DFT results

Crystal; Space group; Case; Method; Remark; Result; lab value
K₂SrSnS₄; #121; -4.5% biaxial strain parallel to (001); DFT-PBEsol; without LO-TO splitting; highest phonon wavenumber at q = 0 (without LO–TO splitting) 328 cm^-1; -
Mg₂SnS₃O; #8; -; DFT-HSE06; -; "polycrystalline shear wave velocity 2.539 km s⁻¹; Debye characteristic temperature from elastic data 305.0 K"; -
TiMoN; #129; -; AM05; -; D(E) averaged from about 0.4 eV below to about 0.4 eV above E_F 0.557 states/eV per atom; -
ordered Mg₀.₂₅Cd₀.₂₅Zn₀.₅S; #121; [110] axis strained uniaxially by -0.75%; WC; -; computed E_g (direct) 1.889 eV; -
CaIr₂Al₃; #123; -; HISS; -; cell volume per atom 16.2 Å³/atom; -
CuSnF₆; #2; [010] axis strained uniaxially by -1.5%; DFT-r2SCAN; -; lowest ω_opt(Γ) (< 0 if imaginary) 113.4 cm^-1; -
Mn₅Ni; #189; -; DFT-r2SCAN; -; lowest ω_opt(Γ) (< 0 if imaginary) 178.4 cm^-1; -
3R-MoSe2; R3m; -2% uniaxial strain along [11-20]; rVV10; -; cell volume per atom 21.1 Å³/atom; -
ordered Mo₀.₅W₀.₅S₃; #103; -; HSE06+D3; -; "volumetric mass density 4.079 g/cm³; average nearest-neighbor distance 2.123 Å; lattice constant a 5.734 Å; c lattice constant 11.69 Å; mean W–neighbor distance (5 nearest neighbors) 2.281 Å; mean Mo–neighbor distance (5 nearest neighbors) 2.284 Å"; -
Rb₂ZrClI₃Br₂; #8; -; mBEEF; -; cell volume per atom 40.9 Å³/atom; -
Nb₂Mo₄IrPt; #47; -; DFT-PBEsol; without LO-TO splitting; highest phonon wavenumber at q = 0 (without LO–TO splitting) 333 cm^-1; -
CaV₂O₆; #12; -4.5% biaxial strain parallel to (001); RS-DDH; -; computed E_g (direct) 5.524 eV; -
ordered Nb₀.₇₅Ta₀.₂₅Mo; #123; -; HISS; without LO-TO splitting; highest phonon wavenumber at q = 0 (without LO–TO splitting) 273 cm^-1; -
CdMn₄Se₄Te; #8; -; MACE-MPA-0 (machine-learned potential); not the ground state; lowest ω_opt(Γ) (< 0 if imaginary) 39.95 cm^-1; -
r-BN; #160; -; DFT-HSE06; -; computed band-gap energy 5.38 eV; optical gap = 5.95 eV (3-layer polytype, 8 K, micro-photoluminescence)
RbAgBr₂; #166; at the lattice parameters of RbKBr₂; DFT-PBEsol; without LO-TO splitting; highest phonon wavenumber at q = 0 (without LO–TO splitting) 84 cm^-1; -